First-principles data

According to r2SCAN meta-GGA, AsO5Ta in Cmc21 has a calculated band-gap energy of 4.07 eV.
At the r2SCAN meta-GGA level, C4TaTi2W in R-3m shows a calculated band-gap energy of 0.00 eV.
At the HSE06 hybrid DFT level, HgSe4Zn3 in P-43m shows a calculated band-gap energy of 1.66 eV.
According to HSE06 hybrid DFT, BN in Pm-3n has a calculated band-gap energy of 2.93 eV. As measured, BN (hexagonal, P63/mmc) has a band gap of 5.9 eV.
At the HSE06 hybrid DFT level, chalcopyrite CuAlSe2 in I-42d shows a calculated band-gap energy of 2.28 eV. In the lab, it shows a band gap of 2.71 eV (chalcopyrite).
According to HSE06 hybrid DFT, InMgNiSc in F-43m has a calculated band-gap energy of 0.00 eV.
According to HSE06 hybrid DFT, CuMgS3Tm in R3m (remark: 4f levels left out) has a calculated band-gap energy of 2.48 eV.
At the HSE06 hybrid DFT level, rhombohedral GST124 shows a calculated band-gap energy of 0.53 eV.
At the DD-r2SCANH with spin-orbit coupling level, GaInSe3 in R3m shows a calculated band-gap energy of 1.33 eV.
According to HSE06 hybrid DFT, chalcopyrite AgS2Tl has a calculated band-gap energy of 0.38 eV. In the lab, AgS2Tl (phase not stated) shows a band gap of 1.1 eV.
According to r2SCAN meta-GGA, Nb2Si6V in C222 has a calculated band-gap energy of 0.00 eV.
According to HSE06 hybrid DFT, N4Nb3V in P-6m2 has a calculated band-gap energy of 0.00 eV.
At the r2SCAN meta-GGA level, Ca3LaGe4 in Pmm2 shows a calculated band-gap energy of 0.00 eV.
At the r2SCAN meta-GGA level, Ba8GeMn in P4/nmm shows a calculated band-gap energy of 0.00 eV.
According to r2SCAN meta-GGA, B2CNd in Pbam (remark: 4f levels left out) has a calculated band-gap energy of 0.00 eV.
According to HSE06 hybrid DFT, Ba2O16Se7 in P1 has a calculated band-gap energy of 4.56 eV.
According to HSE06 hybrid DFT, S (sulfur) in R-3 has a calculated band-gap energy of 2.89 eV. In the lab, S (Fddd) shows a band gap of 2.5 eV.
At the DD-r2SCANH with spin-orbit coupling level, Se3TeW2 in P3m1 shows a calculated band-gap energy of 1.18 eV.
According to HSE06 hybrid DFT, O4PtZn2 in Imma has a calculated band-gap energy of 2.34 eV.
At the HSE06 hybrid DFT level, B2BeCN4 in Cm shows a calculated band-gap energy of 4.22 eV.
According to DD-RSH-CAM with spin-orbit coupling, ternary skutterudite Ge3Ir2Se3 in R-3 has a calculated band-gap energy of 1.29 eV.
According to HSE06+D3, HfI2 in P63/mmc has a calculated band-gap energy of 0.69 eV.
According to G0W0 with spin-orbit coupling, scrutinyite-type tin dioxide has a calculated band-gap energy of 3.60 eV. In experiments on SnO2 (Pbcn), the band gap is 3.74 eV (film, optical transmission).
According to HSE06 hybrid DFT, Mg2In4Se3S5 in R3m has a calculated band-gap energy of 2.27 eV.
At the HSE06 hybrid DFT level, NaTaW2Si6N12 in P63/mcm shows a calculated band-gap energy of 2.26 eV.
According to HSE06 hybrid DFT, Hf(CN2)2 in Pnnm has a calculated band-gap energy of 3.45 eV.
According to G0W0 with spin-orbit coupling, CaHg2Sb2 in I41/amd has a calculated band-gap energy of 0.88 eV.
According to HSE06 hybrid DFT, NdAsO4 in P21/c (remark: 4f levels left out) has a calculated band-gap energy of 6.27 eV.
At the HSE06+D3 level, CuInP2Se6 (CIPSe) in P-31c shows a calculated band-gap energy of 1.37 eV.
According to r2SCAN+rVV10, Bi3Na in Pmmm has a calculated band-gap energy of 0.00 eV.
At the HSE06 hybrid DFT level, AlCrLa3Te7 in P63 shows a calculated band-gap energy of 0.00 eV.
According to HSEsol, Ir2Si3Te in P21 has a calculated band-gap energy of 0.00 eV.